With BLYP+D3(BJ), we obtain for zinc blende HgTe an atomic volume of 34.3 Å^3/atom. Measurements on it find a volume of 33.70 Å³/atom (diffraction).
With DFT (LDA), we obtain for WRu in #65 (lattice parameters set to WMo values) a density of states within about 0.2 eV of the Fermi energy of 1.267 states/eV per atom and a ⟨v_F⟩ of 4.225 10⁵ m/s.
With DFT-r2SCAN, we obtain for Ti4Nb2C3N3 in #6 an atomic volume of 10.3 Å^3/atom.
Calculations on Pb6SnS7 in #148 (under uniaxial strain of -1% in the [11-20] direction) with DFT-PBEsol yield a length of lattice vector c of 10.23 Å, a mass per unit volume of 7.427 g cm⁻³, a mean NN distance of 2.912 Å, a shortest bond length from S to its first coordination sphere of 2.887 Å, a longest S–neighbour distance in the first coordination sphere of 2.974 Å and a mean transverse normal strain of 0.373 %.
With DFT (LDA), we obtain for Zn2AsBr in P3m1 (-3% biaxial strain in the (11-20) plane) a theoretical band gap of 0.00 eV.
Calculations on Ge2SbS2I3 in #63 (0.5 GPa) with rev-vdW-DF2 yield an atomic volume of 27.5 Å^3/atom.
With DFT-r2SCAN, we obtain for Sn2SiGeO8 in Pmmm a hole effective mass (harmonic mean over directions) of 1.738 mₑ.
Calculations on MgNiO2 in #166 with DFT-PBE (remark: doubtful) yield a magnetization M of 0.50 μB per atom.
Calculations on a freestanding sheet of AlBSb2 with PBE0@PBE yield an electron affinity χ of 3.42 eV.
Calculations on PdSi in Pmmn with WC+SOC yield a theoretical band gap of 0.00 eV. Experimentally, PdSi (B31, Pnma) has a band gap of 0 eV (a metal, no gap).
With DFT-PBE, we obtain for YBi2O4Cl in P4/mmm (+2.25% uniaxial strain along [001]) (remark: without LO-TO splitting) a maximum zone-center phonon frequency (no LO-TO splitting) of 519 cm-1.
Calculations on perovskite BaZrS3 in Pnma (-3% biaxial strain in the (010) plane) with DFT-PBE yield a ΔE vs. the undeformed cell of 18.31 meV/atom and a mean in-plane stress (negative in compression) of -3.578 GPa.
With MACE-MPA-0+D3(BJ) (machine-learned potential), we obtain for SnSi5C6 in #156 a frequency of the lowest Γ-point optical mode (negative values denote imaginary frequencies) of 84.69 cm-1.
With vdW-DF-C09, we obtain for tetradymite-type Sb2SeTe2 a frequency of the lowest Γ-point optical mode (negative values denote imaginary frequencies) of 49.36 cm-1.
Calculations on TiTa3C4 in #47 with DFT-PBE yield a theoretical band gap of 0.00 eV.
Calculations on MgCo7O8 in #156 (+1.5% axial strain along [0001] at fixed cross-section) with MACE-MPA-0 (machine-learned potential) (remark: not the ground state) yield a ΔE vs. the undeformed cell of 1.799 meV/atom and an applied uniaxial stress (σ > 0 for tension) of 3.098 GPa.
Calculations on Cu2CdSnO4 in #162 with PBEsol+U (remark: doubtful: it includes the strain energy of another functional's geometry) yield an energy relative to the P-3m1 ordering of -239.9 meV/atom.
Calculations on Ge3Si8C3 in #8 with PBE+D3(BJ) yield an atomic volume of 16.4 Å^3/atom.
With MACE-MPA-0 (machine-learned potential), we obtain for InCu2GaO4 in P-3m1 an atomic volume of 12.9 Å^3/atom.
With PBE+U, we obtain for EuAu4As4P2 in #15 a lattice parameter along the a axis of 8.905 Å, a b-axis lattice constant of 8.651 Å, a length of lattice vector c of 12.52 Å and a conventional unit cell angle β of 91.60 degrees.
With DFT-PBEsol, we obtain for Sn2Ge5Pb in #156 an atomic volume of 27.6 Å^3/atom.
With DFT-PBEsol, we obtain for MoRe in Pm-3m (at 16 GPa) an atomic volume of 14.3 Å^3/atom.
With SevenNet-l3i5 (machine-learned potential), we obtain for YScAl2N4 in #10 (remark: without LO-TO splitting) a maximum zone-center phonon frequency (no LO-TO splitting) of 716 cm-1.
Calculations on GaAl4Sb5 in #44 with WC yield a theoretical band gap of 0.91 eV. As measured, Al0.8Ga0.2Sb (alloy, F-43m) has a band gap of 1.49 eV (300 K, cast ingot, p-type 8.6e17 to 2.8e18 cm-3, optical).